A nanosheet of WMoTe₄ was studied in HSE06@PBE, where its calculated band gap equals 1.6 eV.
Within PBE+D3(BJ), a sheet of Hf2SSe3 (space group P-3m1) (1 layer) is found to have a calculated smallest direct gap of 0.564 eV. Measurements on bulk Hf2SSe3 (alloy, P-3m1) find a band gap of 1.35 eV (300 K, optical absorption edge).
Within PBEsol, a chlorine substitutional on tellurium (Cl_{Te}) in a sheet of HfTeS₂ (25% Cl doping) is found to have a density of states within about 0.4 eV of the Fermi level of 0.164 states/eV per atom.
tetragonal CsAuI₃ (space group No. 139) was studied in HSE06@PBE, where its calculated band gap equals 1.1 eV. Experiment gives it a band gap of 1.31 eV.
Within LDA, a (0001)-oriented surface of α-titanium(III) oxide (film thickness 9.3 Å) is found to have a work function of 2.8 eV. Experiment gives Ti2O3 (R-3c) a work function of 3.9 eV (single crystal, (10-12) face, UHV cleaved).
A nanosheet of BiSbSeTe₂ (space group No. 11) (3-layer) was studied in PBEsol+D3(BJ), where its ionization energy equals 5.0 eV.
Ga substituting for Si in C54 TiSi2 (space group Fddd) (6.25% Ga) was studied in PBEsol, where its lattice constant a equals 4.777 Å, its lattice constant b equals 8.205 Å, its lattice constant c equals 8.532 Å, its mean distance from the doped site to its 10 nearest neighbours equals 2.684 Å and its change in volume per atom equals 1.039 %.
Within LDA, a nanosheet of Ta₃MoS₈ is found to have a density of states within about 0.4 eV of the Fermi level of 0.496 states/eV per atom.
A bismuth substitutional on silicon (Bi_{Si}) (site 1 of 2) in HfZrSi₂O₈ (space group No. 119) (1 of 6 replaced) was studied in r2SCAN, where its net spin moment of the cell equals 1 μB and its largest spin moment on one atom equals 0.282 μB.
A (110)-oriented surface of TeSe (space group No. 123) (film thickness 8.6 Å) was studied in optB88-vdW, where its calculated band gap equals 0.0 eV. Experiment gives bulk Se0.5Te0.5 (alloy, P3121) an optical gap of 0.75 eV (approximate, nominal composition, optical absorption).
A neutral missing zirconium atom (v_{Zr}) (site 1 of 2) in Ca₃Zr₃Sn₂C₂ (space group No. 115) (30-site supercell) was studied in PBEsol, where its density of states within about 0.4 eV of the Fermi level equals 0.315 states/eV per atom.
Within vdW-DF-C09, a (001)-oriented surface of FeTi₂S₄ (space group No. 12) (film thickness 10.1 Å) (remark: doubtful: it includes the strain energy of another functional's geometry) is found to have a surface energy of 2.0 J/m².